Calculations on MnBeZn2O4 in I-42m, No. 121 with SevenNet-l3i5 (machine-learned potential) yield a cell volume per atom of 11.1 Å^3/atom. With SCAN, we obtain for BaAl in Pm-3m, No. 221 a cell volume per atom of 35.8 Å^3/atom. Calculations on TaNb3Mo3Pt in Pmmm with GGA-PBEsol yield a DOS near E_F (about ±0.4 eV) of 0.719 states/eV per atom, a G_VRH of 91.02 GPa, a Hill-averaged Young's modulus of 242.4 GPa, a highest Gamma-point phonon wavenumber of the calculated cell of 252.4 1/cm, a mixing energy relative to Nb4Mo3Pt and Ta4Mo3Pt in the Pmmm structure of -1.345 meV/atom and a Poisson's ratio from the Hill-averaged bulk and shear moduli of 0.331. With GGA-PBEsol, we obtain for Cs2LiRhF6 in P-3m1 a formation energy from the elements of -2.41 eV atom⁻¹. Calculations on low-pressure magnesium boronitride (-0.8% equibiaxial strain in (10-10)) with GGA-PBEsol yield an elastic strain energy of 0.901 meV/atom and a mean in-plane normal stress in the tension-positive convention of -1.464 GPa. With r²SCAN+D3(BJ)-ATM, we obtain for Ba2O5I in C2, No. 5 a formation energy from the elements of -1.83 eV atom⁻¹. With r²SCAN, we obtain for strontium zincate in R-3m, No. 166 a formation energy from the elements of -2.10 eV atom⁻¹. Calculations on Sr2ZnAl7 in P-4m2, No. 115 with GGA-PBEsol yield a DOS near E_F (about ±0.2 eV) of 0.225 states/eV per atom, a G_VRH of 36.68 GPa, a Hill-averaged Young's modulus of 90.81 GPa, a C11 of 95.63 GPa, a C12 of 34.30 GPa and a C13 of 33.63 GPa. Calculations on K2HfTaO6 in Fm-3m, No. 225 with GGA-PBEsol yield a calculated energy gap of 0.00 eV. Calculations on TaPt8 in I4/mmm, No. 139 (-1.6% uniaxial strain parallel to [100]) with EAM (force field) (remark: without LO-TO splitting) yield an ω_max(Γ) of 150 1/cm. With PET-OMAD-S+D3(BJ) (machine-learned potential), we obtain for HfTeH2 in R-3m, No. 166 a cell volume per atom of 13.1 Å^3/atom. Calculations on AlInGa2As3Sb in Amm2, No. 38 (+4.5% equibiaxial strain in (001)) with LDA yield an elastic strain energy of 27.25 meV/atom and a mean in-plane normal stress in the tension-positive convention of 3.655 GPa. Calculations on HgGa4Sb4Te in R3m, No. 160 (+2% uniaxial strain parallel to [11-20]) with GGA-PBEsol yield a wavenumber of the lowest-lying optical phonon at the Brillouin zone centre (negative if imaginary) of 20.98 1/cm. Calculations on AgHgSc2Au4Si4 in Imm2, No. 44 with HSE06 yield a DOS near E_F (about ±0.4 eV) of 0.263 states/eV per atom and a mixing energy relative to HgScAu2Si2 and AgScAu2Si2 in the P-6m2 structure of 12.01 meV/atom. With GGA-PBEsol, we obtain for PbNbP2O8 in C2/m a cell volume per atom of 13.8 Å^3/atom. With GGA-PBEsol, we obtain for YMgRh2Ge2 in P-3m1, No. 164 a calculated energy gap of 0.00 eV. Calculations on Ti3Se in R-3c with r²SCAN yield a cell volume per atom of 18.7 Å^3/atom. With HSE06, we obtain for Nb2Ni4Al3Ge3 in I4/mmm, No. 139 (at a pressure of 20 GPa) a DOS near E_F (about ±0.4 eV) of 0.207 states/eV per atom. Calculations on Al5P4Sb in Cm, No. 8 with GGA-PBEsol yield a cell volume per atom of 21.9 Å^3/atom. With r²SCAN, we obtain for Ag2HgO4 in I4_1/a, No. 88 a wavenumber of the lowest-lying optical phonon at the Brillouin zone centre (negative if imaginary) of 72.45 1/cm, a mean phonon thermal conductivity κ_ph at a temperature of 300 K of 3.626 W/(m K), a κ_L perpendicular to c at 300 K of 3.392 W/(m K), a lattice thermal conductivity in the c direction at 300 K of 4.093 W/(m K) and a mean κ_lat of the monoisotopic crystal at T = 300 K of 3.638 W/(m K). With GGA-PBEsol, we obtain for Nb3In in Cmmm, No. 65 a room-temperature resistivity of 25.9 uOhm cm. With AM05, we obtain for WIrO4 in Cmmm, No. 65 a DOS near E_F (about ±0.2 eV) of 0.282 states/eV per atom. Calculations on Sr2CaWO6 in C2/m, No. 12 with r²SCAN yield a cell volume per atom of 13.9 Å^3/atom. In experiments on Sr2CaWO6 (P21/c), the volume is 13.84 Å³/atom (293 K, diffraction). Calculations on Ca3LaPd2Zn4 in C2 with GGA-PBEsol yield a longitudinal wave velocity of the polycrystalline aggregate of 3.990 km/s, a shear sound speed (polycrystalline) of 2.067 km/s and a θ_D from the mean sound velocity of 248.0 K.